Calculated properties

With an optimally tuned hybrid (PBE-based, with a spin-orbit correction), we obtain for CuY2KS4 (space group Cmcm, No. 63) a calculated optimally tuned hybrid-functional separation between the lowest direct gap and the fundamental gap of 0.15 eV.

Experimentally, AsF5 (P63/mmc) has a volume of 15.42 Å³/atom (diffraction). Calculations on AsF5 (space group Pmmn) with r2SCAN+D4 yield an average volume per atom of 14 Å³/atom.

Calculations on TiBa2O4 (space group C2/m, No. 12) with DFT-HSE06 yield a calculated E_gap of 5.3 eV.

Calculations on InFeCdS4 (space group P3m1, No. 156) with r2SCAN, by a search for non-collinear orders yield a net magnetic moment (non-collinear calculation) of 0.00 μB per formula unit.

With DFT-r2SCAN, we obtain for Na2Tl5Bi (space group I4/mmm) a mass density of 9.24 g/cm3, a crystal binding energy relative to isolated atoms of 1.99 eV/atom and a Fermi-level density of states of 0.47 per eV per atom.

Experimentally, Na2CsBO3 (Pmmn) has a volume of 14.52 Å³/atom (diffraction). With DFT-PBE, we obtain for Na2CsBO3 (space group Pmmn, No. 59) an average volume per atom of 15 Å³/atom.

Calculations on VAg3F6 (space group C2/m, No. 12) with r2SCAN+U yield a ΔE_f of -1.9 eV/atom.

With DFT-r2SCAN, we obtain for Au2WTa2Li (space group C2/m, No. 12) a K_0 of 152 GPa.

With DFT-r2SCAN, we obtain for InAuLu (space group P-62m, No. 189) (no spin) a ΔE_f of -0.8 eV/atom.

Calculations on β-FeB (space group Pnma, No. 62) with PBEsol+DMFT at 600 K with a fixed double counting yield a minimum of the magnetic-ion character at the VBM and at the CBM (DMFT, 0 if gapless or if the gap is set by a wide band) of 0.0 %.

With DFT-r2SCAN, we obtain for Lu2NbO6H (space group P-1, No. 2) a magnetic moment per atom of 0.0 μ_B/atom.

Calculations on Li3Fe5VF18 (space group P321) with r2SCAN+U yield a magnetic moment per atom of 0.7 μ_B/atom.

With r2SCAN+rVV10, we obtain for TlCsP2S6 (space group C2, No. 5) a ΔE_f of -0.6 eV/atom.

Calculations on IrTe2I (space group Pca21, No. 29) with r2SCAN+D4 yield a ΔE_f of -0.3 eV/atom.

As measured, TeI (α, P-1) has a formation enthalpy of -7.95 kJ/mol (298.15 K, vapour pressure). Calculations on beta-TeI with r2SCAN+rVV10 yield a ΔE_f of 0.0 eV/atom.

Calculations on IrFeO4 (space group Cmmm, No. 65) with DFT-r2SCAN yield a calculated E_gap of 0.0 eV.

With DFT-r2SCAN, we obtain for Tl2PdBa5 (space group Fmmm, No. 69) a magnetic moment per atom of 0.1 μ_B/atom.

With DFT-r2SCAN, we obtain for Ni2Lu5Sb (space group I4/mcm, No. 140) a mass density of 10.34 g/cm3, a crystal binding energy relative to isolated atoms of 4.75 eV/atom and a Fermi-level density of states of 0.75 per eV per atom.

With DFT-r2SCAN, we obtain for TiFeOsGe (space group F-43m) an elastic shear modulus of 128 GPa and a Young's modulus of 329 GPa.

With DFT-r2SCAN, we obtain for AlLiSiO4 (space group Pna21, No. 33) a calculated minimum direct energy gap of 5.46 eV.

Measurements on the (310) surface of Mo (Im-3m) find a work function of 4.13 eV ((310) face, relative to emitter average, field emission). Calculations on the (3 1 0) face of bcc Mo with DFT-r2SCAN yield an E_vac − E_F of 3.8 eV.

Calculations on monoclinic Li2CO3 with AFQMC on cohesion (with the RPA's size correction) yield an E_coh (AFQMC) of 5.23 eV/atom and a relative correlation contribution to the cohesive energy of 33 %.

With DFT-r2SCAN, we obtain for Fe2Mo4C (space group Fd-3m, No. 227) an average volume per atom of 13 Å³/atom.

Calculations on Ti3NbSn2B4 (space group P-6m2) with DFT-PBE yield a magnetic moment per atom of 0.0 μ_B/atom.

Calculations on (C4H6O2)(Br2) (space group C2/m, No. 12) with r2SCAN+D4 yield a mass density of 2.01 g/cm3 and an energy above the lowest-energy combination of other phases of 277 meV per atom.

Calculations on RbBe2PS (space group I4mm) with DFT-r2SCAN yield a ΔE_f of -0.9 eV/atom.

With r2SCAN+U, we obtain for CrVMo2O6 (space group P1) a magnetic moment per atom of 0.2 μ_B/atom.

With DFT-r2SCAN, we obtain for SnIr3 (space group I4/mmm, No. 139) a ΔE_f of 0.0 eV/atom.

With DFT-PBE, we obtain for TiBeO3 (space group R-3c, No. 167) a mass density of 3.77 g/cm3, an energy above the lowest-energy combination of other phases of 156 meV per atom and a crystal binding energy relative to isolated atoms of 6.45 eV/atom.

Calculations on PuF4 (space group P-421c, No. 114) with DFT-HSE06 yield a magnetic moment per atom of 0.8 μ_B/atom.

Experimentally, CoBr2 (P-3m1) has a formation enthalpy of -220.9 kJ/mol (C6, 298 K). With r2SCAN+U+rVV10, we obtain for CoBr2 (space group P-3m1, No. 164) a ΔE_f of -0.7 eV/atom.

With r2SCAN+U, we obtain for WCo2Cl7 (space group Pmc21, No. 26) an average volume per atom of 30 Å³/atom.